Calculations on Na2SiO3 in Cmc21 with B3LYP yield a unit-cell parameter a of 10.562 Å, a unit-cell parameter b of 6.108 Å and a c of 4.849 Å. Experiment gives it a = 10.43, b = 6.02, c = 4.81 Å (diffraction, on the paper's own axes).
Calculations on PbBiO₂Cl in Cmcm, No. 63 with DFT-HSE06 yield an E_form of -1.2 eV per atom.